ordered W0.5Mo0.5O3, sheet, -2% biaxial strain in its plane | rVV10 (remark: doubtful) | conduction band minimum below the vacuum level 7.8 eV
zinc blende ZnS in F-43m, +2% biaxial strain in the (111) plane, other dimensions held | Stillinger-Weber (force field) | ΔE vs. the undeformed cell 7.632 meV per atom | direction-averaged in-plane stress σip (positive for tension) 2.989 GPa
intermetallic YNi4In8 in I4/mmm | GGA-PBE | lattice parameter a 9.376 Å | c-axis lattice parameter 5.635 Å
lithium tin carbide (Li2Sn2C3) in R3m, +1.6% biaxial strain in the (0001) plane, other dimensions held | PET-OMAD-S (machine-learned potential) | ΔE vs. the undeformed cell 4.937 meV per atom | direction-averaged in-plane stress σip (positive for tension) 3.450 GPa
Y4Te2Se in R-3m | PET-MAD-S 1.6 (machine-learned potential) | B0 57 GPa
ordered Sn0.75Ge0.25O2 in R-3 | GGA-PBEsol | calculated lowest direct band-gap energy E_dir 0.552 eV
ordered Hf0.25Zr0.5Ti0.25O2 in P-42m | PBEsol+U (remark: doubtful) | conduction-band effective mass 2.71 m_0
lanthanum chromium titanium oxide (La3Cr5TiO14) in P321 | r²SCAN | magnetic moment 0.7 μB per atom
rock salt titanium(III) nitride | GGA-PBE | mean density of states in a window of roughly ±0.2 eV centred on EF 0.424 states/eV per atom | average Fermi velocity 7.038 10⁵ m/s
Ag (metallic silver) in Im-3m | GGA-PBEsol | volume 17 Å^3/atom; vs experiment: Ag (Fm-3m): volume = 17.05 Å³/atom (293 K, diffraction)
ordered In0.5Ga0.5S0.5Se0.5 in P-6m2, -3% uniaxial strain along [1-100], other dimensions held | HSE06@PBE | calculated lowest direct band-gap energy E_dir 1.569 eV
LiH4CoO4 in P-1 | r2SCAN+rVV10 | conduction-band effective mass 1.11 m_0
CdSiN2 in R3m, on the lattice of ZnSiN2 | PET-OMAD-S (machine-learned potential) | frequency of the lowest Γ-point optical mode (negative values denote imaginary frequencies) -66.53 1/cm
LiPd in P-6m2, -1.5% biaxial strain in the (10-10) plane | PET-OMAD-S (machine-learned potential) | frequency of the lowest Γ-point optical mode (negative values denote imaginary frequencies) 185.2 1/cm
ordered VSe0.5Te1.5 in P-3m1 | LDA | mean density of states in a window of roughly ±0.4 eV centred on EF 0.741 states/eV per atom | spin polarisation of the electronic states near the Fermi level -15.42 % | maximum spin magnetic moment on a single atom 0.662 Bohr magnetons
ordered Ti0.5Hf0.5O2 in Cmmm, +1.6% biaxial strain in the (001) plane | GGA-PBE | mh* (harmonic average over directions) 2.607 m_0
NiTiGe2Si2 in F222 | GGA-PBE | lattice parameter a 4.875 Å | length of lattice vector b 8.112 Å | c-axis lattice parameter 8.849 Å | mass density 5.846 g/cm3 | mean NN distance 2.607 Å
ordered LiGaSe1.5Te0.5 in P3m1 | PBE+D3(BJ) (remark: without LO-TO splitting) | ω_max(Γ) 415 1/cm
ordered Mg0.5Hg0.5B2C2 in P2/m, on the lattice of MgCdB4C4 | GGA-PBE (remark: doubtful) | mean density of states in a window of roughly ±0.2 eV centred on EF 0.077 states/eV per atom
ordered Hg0.4Mg0.6S0.8Se0.2 in R3m, -2% biaxial strain in the (0001) plane | GGA-PBEsol | lattice parameter a 4.034 Å | c-axis lattice parameter 50.87 Å | mass density 4.735 g/cm3 | mean NN distance 2.478 Å | min. Hg–1NN distance 2.502 Å | longest Hg–neighbour distance in the first coordination sphere 2.607 Å
orthorhombic GeS in Pnma, +1% biaxial strain in the (100) plane | PBE0 | calculated lowest direct band-gap energy E_dir 2.776 eV; vs experiment: unstrained GeS (Pnma): smallest direct gap = 1.6 eV (single crystal, room-temperature absorption)
HfN (hafnium(III) nitride) in P6_3/mmc, -3% biaxial strain in the (0001) plane, other dimensions held | PET-MAD-S 1.6 (machine-learned potential) | ΔE vs. the undeformed cell 40.70 meV per atom | direction-averaged in-plane stress σip (positive for tension) -20.76 GPa
PtCuAl in Imm2 | LDA (VWN) | calculated band gap 0.0 eV
Ga5InP5As in P3m1, +2% uniaxial strain along [0001], other dimensions held | revPBE | ΔE vs. the undeformed cell 3.903 meV per atom | applied uniaxial stress (σ > 0 for tension) 2.740 GPa
HfTiS4, sheet | HSE | calculated band gap 1.3 eV
Ge3C in P-6m2 | r²SCAN (remark: without LO-TO splitting) | ω_max(Γ) 783 1/cm
vacancy-ordered double perovskite cesium chlorostannate in Fm-3m | LDA | calculated lowest direct band-gap energy E_dir 2.223 eV; vs experiment: optical gap = 4.39 eV (powder, UV-vis absorption edge)
niobium molybdenum sulfide (Nb3MoS8) in Pmm2, +1% uniaxial strain along [001] | rev-vdW-DF2 (remark: doubtful) | mean density of states in a window of roughly ±0.4 eV centred on EF 0.576 states/eV per atom
hexagonal diamond Si in P63/mmc, -0.5% uniaxial strain along [1-100] | PET-OMat-S (machine-learned potential) | frequency of the lowest Γ-point optical mode (negative values denote imaginary frequencies) 116.7 1/cm
rubidium silver indium fluoride (Rb2AgInF6) in Fm-3m | HSE06@PBE | calculated band gap 3.6 eV
Ba2TiO4 (dibarium titanate) in I4/mmm | optB88-vdW | volume 16 Å^3/atom; vs experiment: Ba2TiO4 (P21/c): volume = 17.65 Å³/atom (diffraction)
nickel aluminum boride (NiAl2B6) in R-3m | MACE-MPA-0 (machine-learned potential) | elastic stiffness c44 13.09 GPa | VRH Poisson's ratio 0.392